Calculated properties

Formula; Space group; System; Functional; Mean atomic volume [Å^3/atom]; measured
ordered LuSb0.75P0.25; Pm-3m; -; DFT (PBEsol); 25.3; -
IrCo3Si4; Pm; -; DFT (PBE); 12.3; -
MgZn2O3; Cc; -; rigid-ion Morse (force field); 11.8; -
Ge3S5Se; P3m1; -; PBE+D3(BJ); 19.8; -
NbNO; C2/m; -; SevenNet-l3i5+D3(BJ) (machine-learned potential); 13.9; NbNO (P21/c): volume = 10.65 Å³/atom (diffraction)
NaNb4O5F; P4/mmm; (001) in-plane biaxial strain of +2%; DFT (r2SCAN); 13.3; -
V5CN4; R-3m; pressure: 3 GPa; DFT (PBEsol); 8.4; -
BN; Fm-3m; -; GFN1-xTB (tight binding); 5.5; BN (F-43m): volume = 5.91 Å³/atom (diffraction)
ZrReSe4; P-6m2; +0.8% axial strain in the [11-20] direction; PBE+D3(BJ); 21.9; -
layered perovskite Sr2MoO4; -; -; SevenNet-0 (machine-learned potential); 15.0; -
HfAlC2; P4/mmm; -; TPSS; 11.5; -
CsCl-type PdIn; -; -; DFT (PBEsol); 17.1; -
PbZnTe2; R-3m; pressure: 1 GPa; DFT-LDA; 27.0; -
SrCaHfNbO6; I-4; -; DFT (PBEsol); 12.8; -
Mn3Fe3Ga2C2; P-4m2; -; MACE-MPA-0 (machine-learned potential); 11.2; -
In3GaP4; P-43m; -; DFT (PBE); 25.0; -
CdZnIn4O8; F-43m; -0.75% axial strain in the [001] direction; DFT (PBEsol); 13.5; -
Ba2AlTaO6; Fm-3m; -; DFT (PBEsol); 12.5; -
InBAs2; P-4m2; -; DFT (r2SCAN); 20.3; -
face-centered cubic Pt; -; -; DFT (PBEsol); 15.0; volume = 15.09 Å³/atom (diffraction)
FeSi-type RuSi; P213; -1.5% biaxial strain in the (001) plane; DFT (PBEsol); 12.7; -
HFeSe2; Pnnm; -; DFT-LDA; 13.3; -
ZnGa2GeO6; P-6m2; -; DFT (r2SCAN); 10.8; -
Cd; Fm-3m; -; DFT (PBE); 23.0; Cd (P63/mmc): volume = 21.59 Å³/atom (diffraction)
Cu2Pt; R32; -; vdW-DF; 14.2; -
Ga3AlAs4; Pmm2; +1% uniaxial strain along [100]; DFT (PBEsol); 22.9; -
Ta2WC3; C2/m; -2.4% axial strain in the [010] direction; DFT (PBEsol); 10.6; -
stannite Cu2CdSnSe4; I-42m; -; SevenNet-l3i5 (machine-learned potential); 25.4; volume = 24.26 Å³/atom (diffraction)
NbW; Pm-3m; -; DFT (PBE); 17.0; -
BaTiO3; Pm; -; DFT (PBEsol); 12.8; BaTiO3 (R3m): volume = 12.83 Å³/atom (diffraction)
CrFeNiCu; P4mm; -; PW91; 11.5; -
In3Se2S; Cm; (001) in-plane biaxial strain of -1.5%; SevenNet-0+D3(BJ) (machine-learned potential); 27.9; -